First-principles data

Au2HgGeS2Te2 in Fmm2 / DFT (r2SCAN) (remark: without LO-TO splitting) / highest-frequency Γ mode without LO–TO splitting 323 cm⁻¹
InSr2O3F in #129 / DFT (PBEsol) / softest optical mode frequency at q = 0 (negative if unstable) -67.83 cm⁻¹ / ⟨ε∞⟩ 3.620 / directionally averaged long-wavelength refractive index 1.903
GaNi2Pd in #123 / PET-OMat-S (machine-learned potential) / GH 57.82 GPa / E_VRH 155.7 GPa / maximum phonon frequency at Γ (simulation cell) 262.0 cm⁻¹ / Poisson's ratio from the Hill-averaged bulk and shear moduli 0.346 / polycrystalline P-wave velocity 5.063 km/s / shear sound speed (polycrystalline) 2.455 km/s
La2NCl in #166, lattice fixed to that of La2CCl / DFT (r2SCAN) (remark: doubtful) / bulk resistivity at room temperature 81.9 μΩ·cm
LaLi2AgP2 in #164, +1.5% [0001] uniaxial strain / PBEsol+D3(BJ) (remark: doubtful: the gap is so narrow that the bands may be crossed or inverted) / theoretical band gap 0.05 eV
Co4Mo in #87 / DFT (PBEsol) / elastic stiffness coefficient c13 207.0 GPa / elastic stiffness coefficient c33 357.4 GPa / elastic stiffness coefficient c44 171.2 GPa / largest on-site spin moment 0.947 μB / Poisson's ratio from the Hill-averaged bulk and shear moduli 0.293 / polycrystalline P-wave velocity 6.425 km/s
ordered Mg0.2Cd0.2Zn0.6Se in #44 / DFT (PBEsol) / E_f -0.74 eV/atom
ZnHgMgSe3 in #156, -3% biaxial strain parallel to (11-20) / PET-MAD-S 1.6 (machine-learned potential) / softest optical mode frequency at q = 0 (negative if unstable) 27.93 cm⁻¹
BiNi6V in #123, (001) in-plane biaxial strain of -3%, no out-of-plane cell relaxation / DFT (PBEsol) / energy relative to the unstrained structure 31.73 meV atom⁻¹ / average in-plane stress (tensile positive) -15.28 GPa
Zr3S4Se2 in #157 / rVV10 / atomic volume 24.1 A^3/atom
AlCaF6 in #225, -0.75% [111] uniaxial strain / TPSS / DOS near EF (about ±0.2 eV) 1.416 states/eV per atom
B-type Sc2O3 in #12 / hybrid DFT (HSE06) / theoretical band gap 5.26 eV [measured: Sc2O3 (Ia-3): band gap = 6.0 eV (approximate)]
Y3Sb2Se in #12 / DFT (LDA) / theoretical band gap 0.00 eV
In3PSb2 in #156 / DFT (PBEsol) / elastic stiffness coefficient c33 90.80 GPa / elastic stiffness coefficient c44 20.01 GPa / Poisson's ratio from the Hill-averaged bulk and shear moduli 0.301 / Vickers hardness (empirical model) 3.342 GPa / polycrystalline P-wave velocity 3.773 km/s / shear sound speed (polycrystalline) 2.015 km/s
Al6P2AsSb3 in #156, -1.5% biaxial strain parallel to (11-20) / PET-OMAD-S (machine-learned potential) (remark: without LO-TO splitting) / highest-frequency Γ mode without LO–TO splitting 427 cm⁻¹
La3SeS2 in #164 / PET-OMAD-S (machine-learned potential) / elastic stiffness coefficient c44 53.47 GPa / Poisson's ratio from the Hill-averaged bulk and shear moduli 0.378 / polycrystalline P-wave velocity 4.232 km/s / shear sound speed (polycrystalline) 1.877 km/s / Debye temperature from elastic wave velocities 214.3 K
V4WNb in #216, lattice fixed to that of MnWV4 / hybrid DFT (HSE06) / softest optical mode frequency at q = 0 (negative if unstable) 180.5 cm⁻¹
MoNi2Al in P4/mmm / BEEF-vdW / E_f -0.32 eV/atom
ZnZr4Hf in #123 / DFT (r2SCAN) / unit-cell edge length a 3.229 angstrom / length of lattice vector c 12.45 angstrom / crystallographic density Dx 7.783 g/cm^3 / mean nearest-neighbour distance 3.040 angstrom
Ni2GaAl in Fm-3m / DFT (r2SCAN) / bulk resistivity at room temperature 7.3 μΩ·cm
BiRb2KF6 in #146 / HSE06+BSE / binding energy of the lowest zero-momentum exciton 2.046 eV / energy of the lowest optically active exciton 4.196 eV / refractive index at λ = 589 nm from the Bethe–Salpeter equation 1.613
ScLu3Te3O4 in #38 / SevenNet-l3i5 (machine-learned potential) / atomic volume 19.2 A^3/atom
BeNaP in #187 / hybrid DFT (HSE06) / theoretical direct gap Eg,dir 2.271 eV
Al2RhRu in #225 / hybrid DFT (HSE06) / DOS near EF (about ±0.2 eV) 0.200 states/eV per atom / average band velocity magnitude at EF 11.33 10⁵ m/s
Ga3P2As in #186 / DFT (LDA) / E_f -0.36 eV/atom
Cu3Au-type Ni3Mn, +2% [001] uniaxial strain / TM / DOS near EF (about ±0.2 eV) 0.750 states/eV per atom / average band velocity magnitude at EF 3.264 10⁵ m/s / spin polarisation of the electronic states near the Fermi level 8.07 % / largest on-site spin moment 3.311 μB / energy relative to the unstrained structure 2.453 meV atom⁻¹ / uniaxial tensile stress (negative in compression) 3.804 GPa [measured: unstrained Ni3Mn (Pm-3m): ordered moment = 3.5 μB (for Mn, neutron diffraction)]
Mg3Al2O6 in R3m / r2SCAN+D3(BJ)-ATM (remark: doubtful: it includes the strain energy of another functional's geometry) / E_f -3.02 eV/atom
TaRuCo in P63/mmc, +3% uniaxial strain along [0001] / DFT (LDA) / atomic volume 13.4 A^3/atom
Au3AgPd6Sb2 in #8 / DFT (PBEsol) (remark: without LO-TO splitting) / highest-frequency Γ mode without LO–TO splitting 187 cm⁻¹
RbLi2BN2 in I4/mmm / DFT (r2SCAN) / E_f -0.85 eV/atom
RhPtW in #107 / r2SCAN+rVV10 / E_f -0.25 eV/atom
ordered In0.5Al0.5P0.5As0.5 in #160, +1% biaxial strain parallel to (0001) / N12 / energy relative to the unstrained structure 2.197 meV atom⁻¹ / average in-plane stress (tensile positive) 1.532 GPa